At the r²SCAN level, TbCu2In [Fm-3m] (remark: 4f moments left out) shows a magnetization M of 0.00 μ_B/atom.
At the r²SCAN level, hexagonal Cu4LuLa [P6/mmm] shows a theoretical density of 8.38 g/cm³, an energy relative to competing phases of 4 meV/atom, a cohesive energy per atom of 4.20 eV atom⁻¹ and a DOS(EF) of 0.50 per eV per atom.
At the r²SCAN level, tetragonal Pb2La [I4_1/amd] shows a magnetization M of 0.00 μ_B/atom.
According to PBEsol, thallium ejected from its site in the GaAs lattice has an energy stored in the Frenkel pair of 4.82 eV and a volume change due to lattice relaxation around the pair of -3.47 Å³.
According to HSE06, monoclinic GaLaBr4Cl2 [P2] has a calculated lowest direct bandgap of 4.83 eV, a theoretical density of 3.37 g/cm³ and an energy relative to competing phases of 86 meV/atom.
At the VASP (PBEsol with hybrid band edges) level, SnO (dopant: Na, doping density: 10^19.1/cm³, growth: 700 °C at anion share 1) shows a log10 hole carrier concentration (cm-3) of 18.95, a log₁₀ of the concentration of compensating charges in cm⁻³ of 15.65 and a dopant supersaturation of -0.0766 eV.
At the r²SCAN level, Mg3Ti2O5 [R-3m] shows a heat of formation of -2.86 eV atom⁻¹.
According to r²SCAN, cubic EuO (europium(II) oxide) [Fm-3m] has a theoretical density of 8.68 g/cm³, an energy relative to competing phases of -105 meV/atom, a cohesive energy per atom of 5.54 eV atom⁻¹ and a DOS(EF) of 0.47 per eV per atom. Measurements on it find a density of 8.25 g/cm³ (halite, calculated from molar volume).
At the VASP (PBEsol with hybrid band edges) level, niobium-doped WSe2 with a dopant concentration of 10^20.7 cm⁻³, grown at 1100 °C with anion share 0.6 and a hydrogen partial pressure of 10^0 bar shows a log10 hole carrier concentration (cm-3) of 20.66, a log₁₀ solid solubility (cm⁻³) of 20.93 and a dopant supersaturation of -0.130 eV.
According to HSE06 multiphonon capture (equal parabolas, linear coupling) plus radiative capture, the calcium defect in Al17Ga19N36 has a log₁₀ of the hole capture constant cp of -6.57 cm³/s.
According to VASP (PBEsol with hybrid band edges), 4H-SiC, doped with 10^18.3 cm⁻³ Al, grown at 2200 °C with anion share 1 and 10^−1 bar of hydrogen, annealed at 1200 °C (remark: hydrogen from H2 or its compound with the anion, whichever gives it the lower chemical potential) has a log10 hole carrier concentration (cm-3) of 16.07, a log₁₀ of the concentration of compensating charges in cm⁻³ of 15.12, a log₁₀ solid solubility (cm⁻³) of 20.36 and a dopant supersaturation of -1.58 eV.
According to HSE06, cubic InNaCs2F6 [Fm-3m] has a calculated band-gap energy of 7.82 eV.
At the learned potential, on a structure that it relaxed and DFT didn't level, the (112) surface of PrNi2As2 [P4/nmm] shows a C adsorption energy from a machine-learned potential (structure relaxed with the same potential) of 2.70 eV, an energy of adsorption of CH3 from a machine-learning force field (MLFF) at the MLFF-relaxed geometry of 0.57 eV and a carbon adsorption energy minus CH3 adsorption energy, relaxed and evaluated with a machine-learning interatomic potential of 2.12 eV.
At the VASP (PBE-D3) level, C2H4 on Ca in MgO(001) at −3% strain shows an E_bind of 0.319 eV.
At the HSE (32% exact exchange) level, germanium-doped Al13Ga35N48 subjected to +1.35% strain shows an energy relative to the unstrained binaries of 4 meV per cation.
At the vdW-DF3-opt2 level, KAs4O6Cl [P6/mmm] shows a heat of formation of -1.45 eV atom⁻¹.
According to VASP (mBJ), InAs at a strain of +1.2% has a band-to-band radiative recombination coefficient B of 0.229 10⁻¹⁰ cm³/s, a log₁₀ of the direct h-h-e Auger–Meitner coefficient Cp of -27.81 cm⁶/s and an energy offset of the lowest satellite valley (X or L) of 1.05 eV.
At the an estimate of Eu²⁺'s light (r²SCAN+U ΔSCF and a learned potential's force constants, scaled to measurement) level, orthorhombic SrBrCl [Pnma] shows a Eu²⁺ 5d-4f PL energy (est.) of 3.24 eV.
According to r²SCAN, hexagonal GaNi3Sb [P-6m2] has a bulk modulus K of 159 GPa.
According to r²SCAN+rVV10, a (001) slab of monoclinic Cr2HgO7 [C2] (spin-paired calculation) has a surface energy σ of 0.27 J m⁻².
At the r²SCAN+rVV10 level, a (100) slab of cubic Rh3ThB [Pm-3m] shows a surface energy σ of 2.30 J m⁻².
According to HSE06+D3, monoclinic Hg3Tl2Cl12 [P2/m] has a magnetization M of 0.00 μ_B/atom.
At the r²SCAN+rVV10 level, tetragonal Pt3LaB [P4mm] shows a theoretical density of 14.72 g/cm³, an energy relative to competing phases of -50 meV/atom, a cohesive energy per atom of 6.75 eV atom⁻¹ and a DOS(EF) of 0.11 per eV per atom.
At the r²SCAN level, orthorhombic Cu2ThAsN [Cmcm] shows a theoretical density of 9.84 g/cm³, an energy relative to competing phases of 155 meV/atom, a cohesive energy per atom of 5.07 eV atom⁻¹ and a DOS(EF) of 0.14 per eV per atom.